Calculated properties

Task: estimate the PBEsol+DMFT result for Sc₂TiSnN (P4/mmm, no. 123).
Answer: largest long-lived d-shell local moment in the paramagnetic state 0.517 μB, instantaneous d-shell moment (maximum over sites) 1.642 μB and quasiparticle mass renormalisation 1.406

Task: estimate the CHGNet 0.3.0 (machine-learned potential) result for NbPt₃ (Pm3̄m, no. 221) (+1% biaxial strain in (001), no Poisson relaxation) (remark: without LO-TO splitting).
Answer: highest Γ-point phonon frequency 98 1/cm

Q: What does GFN1-xTB (tight binding) give for wurtzite InP (P63mc)?
A: The mean atomic volume is 26.7 Å3/atom.
Experimentally, InP (F-43m) has a volume of 25.41 Å³/atom (diffraction).

Q: What does SOGGA give for 2H-WSe2 (P63/mmc) (+4.5% shear strain between [1-100] and [11-20])?
A: The calculated electronic band gap is 0.97 eV.
When unstrained WSe2 (2H, P63/mmc) is measured, the band gap is 1.3 eV (time-resolved ARPES).

Task: estimate the r2SCAN+SOC result for AgCd2InSe4 (I-42m) (remark: doubtful: it includes the strain energy of another functional's geometry).
Answer: formation energy -0.65 eV per atom

Task: estimate the rigid-ion Morse (force field) result for Sr2CaO3 (P-3m1).
Answer: C44 65.93 GPa, VRH Poisson's ratio 0.270, aggregate compressional wave velocity V_P 5.742 km s⁻¹, polycrystalline transverse sound velocity 3.224 km s⁻¹ and Debye temperature from elastic constants 425.9 K

Task: estimate the DFT-HSE06 result for In₄Bi₃Sb (P4̄3m, no. 215).
Answer: mean atomic volume 37.5 Å3/atom

Q: What does r2SCAN+D3(BJ)-ATM give for Ba₂ScNaO₄ (P4/mmm, no. 123) (remark: doubtful)?
A: The low-frequency dielectric constant is 26.8.